Computed values

CrAs (chromium arsenide) (space group P6_3/mmc)
functional: DFT (PBEsol)
density of electronic states g(E) within roughly 0.2 eV on either side of the Fermi level: 0.616 states/eV per atom
mean magnitude of the group velocity on the Fermi surface: 4.082 10⁵ m/s
spin polarization around the Fermi energy: 25.81 %
largest atomic spin magnetic moment: 2.445 μ_B
lab value: CrAs (orthorhombic MnP-type, Pnma): ordered moment = 1.7 μB (powder, for Cr, neutron diffraction)

Y3Ni8B6 (space group Fmmm)
functional: DFT (PBE)
lattice parameter a: 5.018 Å
b lattice parameter: 8.653 Å
length of lattice vector c: 17.51 Å

Cd2ZnTe3 (space group Imm2), -3% equibiaxial strain in (010)
functional: DFT (r2SCAN)
average volume per atom: 31.5 Å³ per atom

Li2MnTa3O8 (space group R3m)
functional: DFT (PBEsol)
magnetization M: 0.31 μB/atom

rock-salt lanthanum arsenide
functional: DFT (r2SCAN)
remark: without LO-TO splitting
highest phonon wavenumber at q = 0 (without LO–TO splitting): 122 cm⁻¹

CoF3 (cobalt trifluoride) (space group R-3c)
functional: DFT (PBE)
remark: doubtful
magnetization M: 0.53 μB/atom

ordered Si0.5Sn0.5 (space group F-43m), at 2 GPa
functional: LAK
calculated bandgap: 1.11 eV

ordered Hf0.5Zr0.5C (space group R-3m)
functional: vdW-DF-cx
density of electronic states g(E) within roughly 0.2 eV on either side of the Fermi level: 0.147 states/eV per atom